Computed values

MgZn2O3 (space group P3m1), neutral Mg interstitial, under +0.75% of biaxial strain in the (0001) plane ({111} on the underlying cubic axes), 24-atom cell by DFT (LDA) -> theoretical maximum bandgap in the neighbourhood of the Fermi energy 0.974 eV, theoretical occupied-unoccupied gap 0.000 eV; vs lab value: MgZn2O3 (alloy, P63mc): band gap = 3.99 eV (film, optical transmission)
Na$_2$CdPb (space group F$\bar{4}$3m) by DFT (r2SCAN) -> lattice parameter a 7.366 Å; vs lab value: a = 7.39 Å (diffraction)
CdZnO$_2$(11$\bar{2}$0) slab (space group P3m1), 6.9 Å thin film by DFT (PBE) -> electron affinity 4.90 eV
BiSbI$_6$, free-standing 2D crystal by DFT (LDA) -> valence band maximum below the vacuum level 6.32 eV
In$_3$Se$_2$S (space group Cm), free-standing 2D crystal, 1-layer by PBE+D3(BJ) -> E$_{form}$ -0.46 eV/atom
HZO (space group Pc), La substitutional on Zr, site fraction 1/4 by mBJ -> total spin magnetic moment of the cell 1 μ_B, maximum local spin moment 0.695 μ_B
Hf2Ta2NbC5 (space group R-3m), B substituting for C (next to 3 Nb and 3 Ta), 20% B by DFT (PBEsol) -> N(E) within ~0.4 eV of E$_F$ 0.279 states/eV per atom
Sn$_2$SiGe$_3$(010) slab (space group Cm), 6.4 Å slab, dangling bonds saturated with H by DFT (PBE) -> electron affinity 3.56 eV
LaCoSi (space group P4/nmm) by DFT (LDA) (remark: doubtful: it includes the strain energy of another functional's geometry) -> E$_{form}$ -0.72 eV/atom
VNbO$_4$(100) slab (space group Imm2), 4.0 Å thin film by DFT (PBE) -> electron affinity 3.96 eV
Na$_2$MnCl$_4$(010) slab (space group Pbam), 12.0 Å thin film by DFT (PBE) -> surface energy γ 0.20 J/m^2
Nb4V2C3 (space group C2/m), (110) surface, 12.0 Å film by DFT (PBE) -> surface energy γ 2.99 J/m^2
Cs$_2$Y$_2$Hg$_2$SeS$_5$ (space group Amm2) by MS2 (remark: doubtful: it includes the strain energy of another functional's geometry) -> E$_{form}$ -1.44 eV/atom
Hf2Zr2N3 (space group R3m), neutral Hf vacancy (3-fold site), under -0.8% of biaxial strain in the (0001) plane (on the ordered crystal's own axes), 28-atom cell by DFT (PBE) (remark: doubtful) -> N(E) within ~0.4 eV of E$_F$ 0.430 states/eV per atom
Pd2Ni3, (100) film, about 7 Å thick ({211} on the underlying cubic axes) by WC -> theoretical bandgap energy 0.00 eV
NaLiV$_2$O$_6$ (space group C2/c) by PET-OMat-S (machine-learned potential) -> average volume per atom 14.4 Å3/atom; vs lab value: volume = 13.27 Å³/atom (diffraction)